DFT results

Crystal; Space group; Case; Theory; Remark; Result; experiment
SnGe4Se4Te; R3m, no. 160; +1.5% biaxial strain in the (0001) plane; LDA; -; "energy relative to the unstrained cell 3.388 meV/atom; mean in-plane stress, positive in tension 1.536 GPa"; -
Sr2CaSe3; P-3m1, no. 164; -; r²SCAN; -; hole mass (harmonic mean over directions) 0.453 m_e; -
cubic perovskite SrFeO3; Pm-3m; +4.5% uniaxial strain along [001]; r2SCAN+SOC; -; net moment 0.79 μB/atom; unstrained SrFeO3 (Pm-3m): saturation moment per atom = 0.7 μB (in a saturating field, 4 K, pulsed-field magnetization along [111])
Ba2La2O2Se2S; C2/m, no. 12; -; r2SCAN+D3(BJ)-ATM; -; "mean electronic relative permittivity 4.873; long-wavelength refractive index (mean over directions) 2.208"; -
W3Cu2Al3; P3m1, no. 156; -; PET-OMat-S (machine-learned potential); -; lowest optical phonon at the zone centre (negative if imaginary) 86.84 cm⁻¹; -
MoZrCrRu; P4mm, no. 99; -; MACE-MPA-0 (machine-learned potential); -; energy of formation -0.03 eV/atom; -
YbWF6; Fm-3m; -; r2SCAN+SOC; doubtful: the average over energy may be far from the value at the Fermi level itself, and can even change the other way; density of states within about 0.2 eV of the Fermi level 2.125 states/eV per atom; -
Lu3Ni2Au; P4/mmm, no. 123; -; MACE-MPA-0 (machine-learned potential); -; "shear modulus (Hill average) 35.31 GPa; Young's modulus (Hill average) 93.22 GPa; elastic constant C11 153.6 GPa; elastic constant C12 49.77 GPa; elastic constant C13 61.96 GPa; elastic constant C33 124.2 GPa"; -
HfZr4Cu; P4/mmm; on the lattice of HfZr4Ag; LAK; -; density of states within about 0.2 eV of the Fermi level 1.026 states/eV per atom; -
Bi2N; I4_1/amd, no. 141; -; PET-OMat-S (machine-learned potential); -; energy of formation 0.63 eV/atom; -
NaBeBi; P6_3/mmc, no. 194; -; HSE06; doubtful; mean electron mass 0.13 m_e; -
Na3Ta2BiO9; P-3m1, no. 164; -; r²SCAN; doubtful; hole mass (harmonic mean over directions) 1.529 m_e; -